When AlSb (F-43m) is measured, the formation enthalpy is -50.4 kJ/mol. When AlSb (cubic, F-43m) is measured, the density is 4.26 g/cm³ (298 K). When AlSb (zincblende, F-43m) is measured, the cohesive energy is 3.3 eV per atom. r2SCAN+rVV10 gives tetragonal AlSb in P42/mnm a formation energy relative to the convex hull of 84 meV per atom, an atomisation energy per atom of 3.42 eV per atom, a crystal density of 4.03 g/cm^3 and a heat of formation with spin-orbit effects included of -0.152 eV per atom.